{"compound": "ordered Al0.75In0.25N", "space_group": "No. 139", "method": "PBEsol", "a-axis length [angstrom]": 4.265, "c [angstrom]": 8.383, "D_calc [g/cc]": 5.485, "average nearest-neighbor distance ⟨dNN⟩ [angstrom]": 2.046, "min. In–1NN distance [angstrom]": 2.132, "maximum first-shell In–neighbour separation r_max [angstrom]": 2.241}
{"compound": "FeNiP4", "space_group": "P4/mmm", "method": "PBE", "a-axis length [angstrom]": 3.862, "c [angstrom]": 5.410}
{"compound": "cubic WO3", "system": "-0.8% biaxial strain in the (111) plane", "method": "PBEsol", "a-axis length [angstrom]": 3.800, "D_calc [g/cc]": 7.019, "average nearest-neighbor distance ⟨dNN⟩ [angstrom]": 1.900, "min. W–1NN distance [angstrom]": 1.900, "maximum first-shell W–neighbour separation r_max [angstrom]": 1.900, "out-of-plane strain ε⊥ for the (111) orientation [%]": 0.959, "measured": "unstrained WO3 (P21/c): density = 7.16 g/cm³ (crystalline, approximate); unstrained WO3 (Pm-3m): a = 3.772 Å (powder)"}
{"compound": "CsBiF6", "space_group": "R-3", "system": "+0.5% biaxial strain in the (0001) plane", "method": "PBE", "a-axis length [angstrom]": 8.289, "c [angstrom]": 8.451, "D_calc [g/cc]": 4.516, "average nearest-neighbor distance ⟨dNN⟩ [angstrom]": 2.187, "min. F–1NN distance [angstrom]": 2.041, "maximum first-shell F–neighbour separation r_max [angstrom]": 2.041, "measured": "unstrained CsBiF6 (R-3): a = 7.93, c = 8.27 Å (powder)"}
{"compound": "Li2HgV3O8 (lithium mercury vanadium oxide)", "space_group": "No. 2", "method": "PBE+U", "a-axis length [angstrom]": 5.974, "cell length b [angstrom]": 6.001, "c [angstrom]": 6.203}
{"compound": "pre-perovskite PbTiO3", "space_group": "No. 87", "system": "-1.5% biaxial strain in the (001) plane", "method": "PBE", "a-axis length [angstrom]": 12.49, "c [angstrom]": 3.828, "D_calc [g/cc]": 6.741, "average nearest-neighbor distance ⟨dNN⟩ [angstrom]": 1.930, "min. O–1NN distance [angstrom]": 1.779, "maximum first-shell O–neighbour separation r_max [angstrom]": 1.975, "measured": "unstrained PbTiO3 (P4mm): density = 7.78 g/cm³ (ceramic); unstrained PbTiO3 (I4/m): a = 12.385, c = 3.82 Å (293 K, diffraction)"}
{"compound": "As1 Ga4 P2 Sb1", "space_group": "No. 38", "system": "-1.5% uniaxial strain along [100]", "method": "r²SCAN", "a-axis length [angstrom]": 3.952, "cell length b [angstrom]": 8.030, "c [angstrom]": 11.44, "D_calc [g/cc]": 4.918, "average nearest-neighbor distance ⟨dNN⟩ [angstrom]": 2.415, "min. Sb–1NN distance [angstrom]": 2.546}
{"compound": "Sr2ZrSnO6", "space_group": "I4/m", "method": "PBEsol", "a-axis length [angstrom]": 5.720, "c [angstrom]": 8.258, "D_calc [g/cc]": 5.915, "average nearest-neighbor distance ⟨dNN⟩ [angstrom]": 2.169, "min. Zr–1NN distance [angstrom]": 2.071, "maximum first-shell Zr–neighbour separation r_max [angstrom]": 2.078}
{"compound": "ReIrCu2N6 (rhenium iridium copper nitride)", "space_group": "No. 148", "system": "at 16 GPa", "method": "PBEsol", "a-axis length [angstrom]": 5.012, "c [angstrom]": 13.17, "D_calc [g/cc]": 10.25, "average nearest-neighbor distance ⟨dNN⟩ [angstrom]": 1.909, "min. Re–1NN distance [angstrom]": 1.951, "maximum first-shell Re–neighbour separation r_max [angstrom]": 1.951}
{"compound": "MgCuZn4O6", "space_group": "P3m1", "system": "-1.5% biaxial strain in the (0001) plane", "method": "PBE", "a-axis length [angstrom]": 3.230, "c [angstrom]": 16.04, "D_calc [g/cc]": 5.104, "average nearest-neighbor distance ⟨dNN⟩ [angstrom]": 1.979, "min. O–1NN distance [angstrom]": 1.963, "maximum first-shell O–neighbour separation r_max [angstrom]": 2.030}
{"compound": "Pb2ZrSnO6 (lead zirconium tin oxide)", "space_group": "No. 107", "system": "+1% biaxial strain in the (001) plane", "method": "PBE", "a-axis length [angstrom]": 5.947, "c [angstrom]": 8.337, "D_calc [g/cc]": 8.113, "average nearest-neighbor distance ⟨dNN⟩ [angstrom]": 2.170, "min. Pb–1NN distance [angstrom]": 2.608, "maximum first-shell Pb–neighbour separation r_max [angstrom]": 2.608}
{"compound": "Ni4Bi3Sb", "space_group": "P-6m2", "system": "+1.5% uniaxial strain along [1-100]", "method": "PBEsol", "a-axis length [angstrom]": 4.092, "c [angstrom]": 10.28, "D_calc [g/cc]": 11.06, "average nearest-neighbor distance ⟨dNN⟩ [angstrom]": 2.602, "min. Sb–1NN distance [angstrom]": 2.646, "maximum first-shell Sb–neighbour separation r_max [angstrom]": 2.663}
{"compound": "ordered Zr0.5Ti0.5O2", "space_group": "No. 11", "system": "at 15 GPa", "method": "PBEsol", "a-axis length [angstrom]": 5.498, "cell length b [angstrom]": 3.261, "c [angstrom]": 7.325, "D_calc [g/cc]": 5.668, "average nearest-neighbor distance ⟨dNN⟩ [angstrom]": 1.951, "min. Zr–1NN distance [angstrom]": 2.024, "measured": "Zr0.5Ti0.5O2 (orthorhombic, Pbcn) at ambient pressure: density = 5.15 g/cm³ (theoretical density from unit cell)"}
{"compound": "Ge1 O6 Si1 Ti1", "space_group": "No. 3", "system": "-3.6% uniaxial strain along [001]", "method": "r²SCAN", "a-axis length [angstrom]": 5.268, "cell length b [angstrom]": 6.037, "c [angstrom]": 5.227, "D_calc [g/cc]": 2.744, "average nearest-neighbor distance ⟨dNN⟩ [angstrom]": 1.672, "min. O–1NN distance [angstrom]": 1.611}
{"compound": "1T-FeI2", "system": "+1% uniaxial strain along [11-20]", "method": "r²SCAN+rVV10", "a-axis length [angstrom]": 4.004, "c [angstrom]": 6.714, "D_calc [g/cc]": 5.483, "average nearest-neighbor distance ⟨dNN⟩ [angstrom]": 2.810, "min. I–1NN distance [angstrom]": 2.810, "maximum first-shell I–neighbour separation r_max [angstrom]": 2.825, "measured": "unstrained FeI2 (CdI2 type, P-3m1): a = 4.04, c = 6.74 Å; unstrained FeI2 (hexagonal, P-3m1): density = 5.3 g/cm³ (298 K)"}
{"compound": "MnZn", "space_group": "Pm-3m", "method": "PBEsol", "a-axis length [angstrom]": 2.936, "D_calc [g/cc]": 7.893, "average nearest-neighbor distance ⟨dNN⟩ [angstrom]": 2.543, "measured": "a = 3.07 Å (diffraction)"}
{"compound": "RuCo2NiSi8 (ruthenium cobalt nickel silicide)", "space_group": "No. 8", "system": "at 8 GPa", "method": "r²SCAN", "a-axis length [angstrom]": 12.57, "cell length b [angstrom]": 3.728, "c [angstrom]": 6.575, "D_calc [g/cc]": 5.484, "average nearest-neighbor distance ⟨dNN⟩ [angstrom]": 2.279, "min. Ru–1NN distance [angstrom]": 2.373}
{"compound": "ZnV2O6", "space_group": "C2", "system": "+2.25% biaxial strain in the (001) plane", "method": "PBEsol", "remark": "doubtful", "a-axis length [angstrom]": 10.12, "D_calc [g/cc]": 3.528, "maximum first-shell Zn–neighbour separation r_max [angstrom]": 1.937, "out-of-plane strain ε⊥ for the (001) orientation [%]": -0.931}
{"compound": "Ge2 N8 Si3 Sn1", "space_group": "No. 6", "method": "PBEsol", "a-axis length [angstrom]": 7.891, "cell length b [angstrom]": 3.048, "c [angstrom]": 7.984, "D_calc [g/cc]": 4.562, "average nearest-neighbor distance ⟨dNN⟩ [angstrom]": 1.787, "conventional unit cell angle β [degrees]": 119.3}
{"compound": "C1 Si1 Zr4", "space_group": "No. 74", "system": "-0.8% biaxial strain in the (001) plane", "method": "PBEsol", "a-axis length [angstrom]": 6.707, "cell length b [angstrom]": 6.964, "c [angstrom]": 9.982, "D_calc [g/cc]": 5.770, "average nearest-neighbor distance ⟨dNN⟩ [angstrom]": 2.343, "min. Si–1NN distance [angstrom]": 2.541}
{"compound": "SrPbBr4", "space_group": "P4/nmm", "system": "at 8 GPa", "method": "r²SCAN+D3(BJ)", "a-axis length [angstrom]": 5.323, "c [angstrom]": 10.79, "D_calc [g/cc]": 6.675, "average nearest-neighbor distance ⟨dNN⟩ [angstrom]": 2.940, "min. Pb–1NN distance [angstrom]": 2.866, "maximum first-shell Pb–neighbour separation r_max [angstrom]": 2.889}
{"compound": "intermetallic Fe3Co2Ni", "space_group": "No. 65", "method": "PBE", "a-axis length [angstrom]": 3.895, "cell length b [angstrom]": 11.70, "c [angstrom]": 3.022, "D_calc [g/cc]": 8.299, "average nearest-neighbor distance ⟨dNN⟩ [angstrom]": 2.455, "min. Co–1NN distance [angstrom]": 2.445}
{"compound": "SbFeSe3", "space_group": "R3", "system": "-1.6% uniaxial strain along [11-20]", "method": "PBEsol", "a-axis length [angstrom]": 6.751, "c [angstrom]": 16.94, "D_calc [g/cc]": 6.258, "average nearest-neighbor distance ⟨dNN⟩ [angstrom]": 2.476, "min. Se–1NN distance [angstrom]": 2.402, "maximum first-shell Se–neighbour separation r_max [angstrom]": 2.862}
{"compound": "CSiO4", "space_group": "R-3m", "system": "at 8 GPa", "method": "PBE", "a-axis length [angstrom]": 4.797, "c [angstrom]": 24.02, "D_calc [g/cc]": 2.166, "average nearest-neighbor distance ⟨dNN⟩ [angstrom]": 1.445, "⟨dNN⟩ (C site, 4-fold coordination) [angstrom]": 1.417}